Hg2Sb2Te5 (P3m1), P3m1 order with 29% unlike pairs | PET-MAD-S 1.6 (machine-learned potential) | ΔHf -0.08 eV atom⁻¹
HfO₂ (Pca2₁) | PBE | relative energy E_rel (reference: P21/c structure) 26.61 meV per atom
GeZn₂PSb (P4mm) | PBE | V/N 22.7 Å³ per atom
ScH2F (P4/mmm) | PBEsol | V/N 15.0 Å³ per atom
SrInBi (P6₃/mmc) | PET-OMAD-S (machine-learned potential) | V/N 31.9 Å³ per atom
SnPt₂S₃Se₃ (P3m1) | r²SCAN+D3(BJ) | electron band mass 0.49 m₀
Li₂NbO₂ (C2/m) | PBEsol | V/N 8.8 Å³ per atom
AuNi₉In₂ (Cmmm), at 6 GPa | LDA | density of states N(E) averaged over approximately EF ± 0.4 eV 1.215 states/eV per atom | spin polarization near EF -25.19 % | max. atomic spin moment ms 0.271 Bohr magnetons
KFeCr₂O₈ (C2/m), biaxial ε∥ = -2%, (001) plane | PBE | maximum first-shell bond length around chromium 1.678 Å | lattice strain perpendicular to the (001) planes 1.741 %
GaAlO₃ (R32), R32 atomic arrangement with 29% mixed pairs | PBE (remark: doubtful: it includes the strain energy of another functional's geometry) | energy relative to the R32 ordering with 71% unlike pairs -1.483 meV per atom
Ga₂AlBSb₄ (Cm) | MACE-MPA-0 (machine-learned potential) | V/N 26.8 Å³ per atom
MnFePd₃Ni₃ (P-4m2), +0.5% [110] uniaxial strain | LDA | net magnetic moment μ 1.17 μB per atom
PdTe2 (P-3m1), +2.4% biaxial strain in the (0001) plane | CHGNet 0.3.0 (machine-learned potential) | minimum optical phonon frequency ω_min at the Γ point (imaginary modes negative) 65.83 cm-1
BaNa₂S₂ (P-3m1) | PBEsol | ΔHf -1.50 eV atom⁻¹
HgTlTe (Pnma) | optB88-vdW | minimum optical phonon frequency ω_min at the Γ point (imaginary modes negative) -76.93 cm-1
Cu₂Sb (P4/nmm), biaxial ε∥ = +1.5%, (001) plane | PBE | density of states N(E) averaged over approximately EF ± 0.2 eV 0.319 states/eV per atom | strain energy Es 3.130 meV per atom | mean biaxial stress (tension positive) 1.748 GPa
cubic LaAlO₃, -3% [110] uniaxial strain | PBE+D4 | V/N 10.7 Å³ per atom [observed: unstrained LaAlO3 (Pm-3m): volume 11.11 Å³/atom (diffraction)]
PbSb2O6-type SrSb₂O₆, biaxial ε∥ = -3.6%, (0001) plane | RPBE | V/N 15.2 Å³ per atom [observed: unstrained SrSb2O6 (P-31m): volume 14.35 Å³/atom (294 K, diffraction)]
Si₂GeP₄ (P2₁/m), +3% [001] uniaxial strain | PBE | calculated bandgap 0.00 eV
FeCo3B4 (Pm) | PET-OMat-S (machine-learned potential) | compression modulus 291 GPa
β-PbF₂ | vdW-DF-C09 | V/N 16.9 Å³ per atom [observed: volume 17.46 Å³/atom (diffraction)]
Al₂B₂N₃Sb (Amm2) | PBE | V/N 14.6 Å³ per atom
ordered Ga₀.₅Al₀.₅Sb (R3m), biaxial ε∥ = +0.5%, (0001) plane | PBE+D3 | V/N 29.9 Å³ per atom
In₂GaYN₄ (Pm) | LDA | electron band mass 0.11 m₀
Zn₂SnSe₂Te (P3m1), at 1.5 GPa | r2SCAN | calculated bandgap 0.46 eV
HfTaSi₂ (Pmmm) | MACE-MPA-0 (machine-learned potential) | Voigt–Reuss–Hill shear modulus 54.15 GPa | Hill Young's modulus EH 144.3 GPa | polycrystalline Poisson's ratio ν (Hill average) 0.333 | isotropic aggregate VP 4.554 km s⁻¹ | vt (polycrystal) 2.281 km s⁻¹ | elastic Debye temperature θD 298.8 K
Cu₂NF (P-4m2) | PBE+D3(BJ) | density of states N(E) averaged over approximately EF ± 0.2 eV 0.320 states/eV per atom | average Fermi velocity 3.565 10⁵ m/s
Ti₃SiSe₈ (C2/m) | LDA | density of states N(E) averaged over approximately EF ± 0.4 eV 0.373 states/eV per atom
BaSi₆N₈ (Imm2), biaxial ε∥ = +1%, (100) plane | PBE | calculated direct band gap 3.563 eV
ordered Si₂.₅Ge₀.₅N₄ (Pm), biaxial ε∥ = -3%, (001) plane | LDA | hole effective mass (harmonic mean over directions) 1.253 m₀
AlSb (Pa-3) | PBEsol | lattice constant a 7.517 Å | volumetric mass density 4.651 g/cc | mean distance to the closest neighbouring atom 2.651 Å [observed: AlSb (F-43m): density 4.26 g/cm³ (300 K)]
SrSi2 (P4132) | PBEsol | compression modulus 62 GPa [observed: bulk modulus 50.3 GPa (SrSi2 type)]